Simulation summary

Calculations on Sc6Mn3Ni7Ga2(001) in #12 with r2SCAN meta-GGA yield a γ_surf of 1.85 J m⁻². Calculations on Cu2FeF6 in P21212 with r2SCAN+U yield a maximum local magnetic moment of 3.42 Bohr magnetons, a spontaneous magnetization of 0.00 T and an energy of the lowest non-ferromagnetic order relative to the ferromagnetic state of -12 meV per magnetic atom. Calculations on ZrV2O5 in Cmcm with r2SCAN+U+rVV10 yield an E_form of -2.95 eV atom⁻¹. With r2SCAN meta-GGA, we obtain for Ba2Sb2Te5 in #20 a calculated density of 5.11 g/cc, an energy above the lowest-energy combination of other phases of 100 meV per atom and a cohesive energy (E_coh) of 3.19 eV atom⁻¹. Calculations on AuRhO2 in R-3m with r2SCANh yield a computed lowest direct bandgap of 2.29 eV, a calculated density of 10.94 g/cc and an energy above the lowest-energy combination of other phases of 8 meV per atom. Calculations on MgAg4 in #11 with r2SCAN+rVV10 yield a calculated density of 8.84 g/cc, a cohesive energy (E_coh) of 2.99 eV atom⁻¹ and an electronic density of states at the Fermi level N(EF) of 0.264 per eV per atom. Calculations on Na2CrReO6 in #14 with r2SCAN+U yield an E_form of -2.10 eV atom⁻¹. Calculations on MgHfZn2 in #194 with r2SCAN meta-GGA yield a magnetization M of 0.00 Bohr magnetons per atom. With r2SCAN meta-GGA, we obtain for Fe5Pd6Pt7 in #25 a calculated density of 14.60 g/cc, a cohesive energy (E_coh) of 5.11 eV atom⁻¹ and an electronic density of states at the Fermi level N(EF) of 0.657 per eV per atom. With r2SCAN meta-GGA, we obtain for ZrPt in #63 a calculated density of 12.42 g/cc, an energy above the lowest-energy combination of other phases of -136 meV per atom, a cohesive energy (E_coh) of 6.89 eV atom⁻¹ and an electronic density of states at the Fermi level N(EF) of 0.38 per eV per atom. With r2SCAN meta-GGA, we obtain for SrHF in F-43m a computed band gap of 4.92 eV. With r2SCAN meta-GGA, we obtain for Ba3RuP3 in Cmce (remark: the magnetic order is undecided) a maximum local magnetic moment of 0.41 Bohr magnetons, a spontaneous magnetization of 0.00 T, a magnitude of the spin polarisation P at the Fermi energy of 0.00 % and an energy of the lowest non-ferromagnetic order relative to the ferromagnetic state of -3 meV per magnetic atom. With r2SCAN+rVV10, we obtain for LaOsP in P4/nmm a calculated density of 9.24 g/cc, an energy above the lowest-energy combination of other phases of 317 meV per atom, a cohesive energy (E_coh) of 6.35 eV atom⁻¹ and an electronic density of states at the Fermi level N(EF) of 0.12 per eV per atom. With r2SCAN meta-GGA, we obtain for Ge2WO5 in #1 an E_form of -1.77 eV atom⁻¹. In the lab, NaFeO2 (R-3m) shows a saturation moment per atom of 1.25 μB (in a saturating field, pulsed-field magnetization to 25 T). In the lab, NaFeO2 (β, Pna21) shows an ordered moment of 4.2 μB (for Fe, 290 K). With r2SCAN+U+rVV10, we obtain for O3-sodium ferrite a maximum local magnetic moment of 4.02 Bohr magnetons, a spontaneous magnetization of 0.00 T and an energy of the lowest non-ferromagnetic order relative to the ferromagnetic state of -1 meV per magnetic atom. Calculations on Fe2Ga2Te5 in #3 with r2SCAN+rVV10 yield a maximum local magnetic moment of 3.19 Bohr magnetons, a spontaneous magnetization of 0.00 T and an energy of the lowest non-ferromagnetic order relative to the ferromagnetic state of -173 meV per magnetic atom.